First-principles data

| Formula | Space group | Case | Method | V/N [Å^3/atom] | measured |
|---|---|---|---|---|---|
| Sb2Sn2Te5 | #8 | - | PBEsol | 32 | - |
| α-As2Te3 | C2/m | +2% biaxial strain in the (001) plane | LDA | 27 | unstrained As2Te3 (C2/m): volume 28.47 Å³/atom (diffraction) |
| PbSSeSn | #25 | biaxial ε∥ = +2%, (100) plane | SevenNet-l3i5 (machine-learned potential) | 29 | - |
| CaNi4O8 | #166 | -0.5% [0001] uniaxial strain | HISS | 12 | - |